DFT results

Si [I41/amd], under +1% of biaxial strain in the (001) plane
functional: PBE
calculated maximum bandgap in the neighbourhood of the Fermi energy: 0.454 eV
calculated energy gap between occupied and unoccupied states: 0.454 eV
measured: unstrained Si (crystalline, Fd-3m): band gap = 1.1 eV

Sr2CaO3 [P-3m1], N substituting for O (next to 3 Ca and 3 Sr), under -2.4% of biaxial strain in the (0001) plane ({111} on the underlying cubic axes), 16.7% N
functional: rSCAN
calculated maximum bandgap in the neighbourhood of the Fermi energy: 1.580 eV
calculated energy gap between occupied and unoccupied states: 0.000 eV

monoclinic zirconia [P2₁/c, No. 14]
functional: HSE06
calculated maximum bandgap in the neighbourhood of the Fermi energy: 5.224 eV
calculated energy gap between occupied and unoccupied states: 5.224 eV
measured: band gap = 5.5 eV

magnesium zinc oxide MgZn₃O₄ [Amm2, No. 38], point defect Mg_Zn× (site 1 of 2), 32-atom cell
functional: PBEsol
calculated maximum bandgap in the neighbourhood of the Fermi energy: 1.244 eV
calculated energy gap between occupied and unoccupied states: 1.244 eV
measured: Mg0.25Zn0.75O (alloy, wurtzite, P63mc): band gap = 3.8 eV (film, 300 K, optical absorption)

potassium lithium niobium oxide KLi₄NbO₅ [P1̄, No. 2]
functional: HSE06
calculated maximum bandgap in the neighbourhood of the Fermi energy: 5.631 eV
calculated energy gap between occupied and unoccupied states: 5.631 eV

Zn₆SeS₂Te₃ [P31m, No. 157]
functional: PBEsol
calculated maximum bandgap in the neighbourhood of the Fermi energy: 0.324 eV
calculated energy gap between occupied and unoccupied states: 0.324 eV

In3GaSe2S2 [P3m1], under -3% of biaxial strain in the (0001) plane
functional: PBE+D3(BJ)
calculated maximum bandgap in the neighbourhood of the Fermi energy: 1.137 eV
calculated energy gap between occupied and unoccupied states: 1.137 eV

CdZn₃S₂Se₂ [P3m1, No. 156]
functional: HSE06@PBE
calculated maximum bandgap in the neighbourhood of the Fermi energy: 1.749 eV
calculated energy gap between occupied and unoccupied states: 1.749 eV

CdHgZn2S4 [P3m1], As substituting for S (next to 1 Hg and 3 Zn), under +2.4% of biaxial strain in the (0001) plane, 25% As
functional: r2SCAN+rVV10
calculated maximum bandgap in the neighbourhood of the Fermi energy: 0.360 eV
calculated energy gap between occupied and unoccupied states: 0.000 eV

15R-ZnS [R3m]
functional: HSEsol
calculated maximum bandgap in the neighbourhood of the Fermi energy: 3.264 eV
calculated energy gap between occupied and unoccupied states: 3.264 eV
measured: ZnS (sphalerite, F-43m): band gap = 3.8 eV (p-type)

Ga2AlN3 [P3m1], neutral Ga vacancy (site 1 of 2), 24-atom cell
functional: LDA
remark: doubtful: the moment doesn't fit the electron count, so bands are partly filled on this k-mesh
calculated maximum bandgap in the neighbourhood of the Fermi energy: 1.690 eV
calculated energy gap between occupied and unoccupied states: 0.000 eV
measured: Ga2AlN3 (alloy, P63mc): band gap = 4.09 eV (film, photoluminescence peak)

SrCd2As2 [P-3m1], Ca substituting for Sr, 1 in 6
functional: PBE0@PBE
calculated maximum bandgap in the neighbourhood of the Fermi energy: 1.421 eV
calculated energy gap between occupied and unoccupied states: 1.421 eV

cadmium zinc telluride CdZnTe₂ [P1, No. 1]
functional: HSE06@PBE
calculated maximum bandgap in the neighbourhood of the Fermi energy: 1.623 eV
calculated energy gap between occupied and unoccupied states: 1.623 eV

H₂CdO₂, 2D sheet
functional: PBE+D3(BJ)
calculated maximum bandgap in the neighbourhood of the Fermi energy: 2.595 eV
calculated energy gap between occupied and unoccupied states: 2.595 eV

magnesium cadmium zinc sulfide MgCdZnS₃ [P3m1, No. 156], point defect Br_S (next to 3 Cd and 3 Zn), 1 in 12
functional: PBE+D3
calculated maximum bandgap in the neighbourhood of the Fermi energy: 0.807 eV
calculated energy gap between occupied and unoccupied states: 0.000 eV

antimony sulfoiodide [Pnma, No. 62], point defect Liᵢ×, 24-atom cell
functional: PBE+D3
calculated maximum bandgap in the neighbourhood of the Fermi energy: 1.543 eV
calculated energy gap between occupied and unoccupied states: 0.000 eV
measured: undoped SbSI (paraelectric, Pnma): optical gap = 1.95 eV (300 K, optical absorption edge)